- magnesium hafnate in R3c: PET-OMat-S (machine-learned potential) cell volume per atom 11.6 Å^3/atom
- full-Heusler GaNi2Nb: HSE12s cell volume per atom 12.9 Å^3/atom
- MgCd4S4Se in R3m, +0.8% (11-20) biaxial strain: r2SCAN+D3(BJ) cell volume per atom 25.3 Å^3/atom
- Ni2IrY3 in P4/mmm: HSE cell volume per atom 19.4 Å^3/atom
- Zn2Sc in Fd-3m: GGA-PBEsol cell volume per atom 16.2 Å^3/atom
- Co5Ge in Amm2: r²SCAN cell volume per atom 11.1 Å^3/atom
- ordered Ge0.375Si0.625C in P3m1: r²SCAN cell volume per atom 10.9 Å^3/atom
- BaLi4As2 in R-3m: GGA-PBEsol cell volume per atom 20.1 Å^3/atom
- CuSrH3 in Cmc21, at p = 5 GPa: PET-OMAD-S (machine-learned potential) cell volume per atom 10.8 Å^3/atom
- PbSi3Ge4 in R3m, -2.25% (0001) biaxial strain: PET-MAD-S 1.6 (machine-learned potential) cell volume per atom 23.0 Å^3/atom
- GaSeCl in P21/m: BEEF-vdW cell volume per atom 30.3 Å^3/atom
- Sn2Cu in Fm-3m: HSE cell volume per atom 22.4 Å^3/atom
- ordered AlAs0.5P0.5 in R3m: PET-OMat-S (machine-learned potential) cell volume per atom 22.2 Å^3/atom
- NiCaC in P42/mmc: WC cell volume per atom 15.4 Å^3/atom
- AlGa2B2Sb5 in Cm: B3LYP cell volume per atom 25.2 Å^3/atom
- Pb3Pt2Se2Te3 in R3m: SG4 cell volume per atom 25.5 Å^3/atom
- Bi2RbCsF8 in C2: LDA cell volume per atom 18.2 Å^3/atom
- TaPt2SSe5 in P3m1, +0.8% biaxial strain in the (0001) plane: HSE06+D3(BJ) cell volume per atom 19.8 Å^3/atom
- AlInSc2N4 in R-3m: r²SCAN cell volume per atom 11.0 Å^3/atom
- Sc2AsTe in C2/m: GGA-PBEsol cell volume per atom 22.1 Å^3/atom
- ordered RbCl0.25Br0.75 in Pm-3m, [110] axis strained uniaxially by +1.2%: GGA-PBEsol cell volume per atom 39.1 Å^3/atom
- SnYN2 in R-3m: HSE cell volume per atom 14.4 Å^3/atom
- Cu4SnSiS6 in Cm, -3.6% biaxial strain in the (001) plane: LDA cell volume per atom 17.0 Å^3/atom
- dinickel silicide in Pmmn: AM05 cell volume per atom 10.7 Å^3/atom; vs expt.: Ni2Si (P63/mmc): volume 10.51 Å³/atom (diffraction)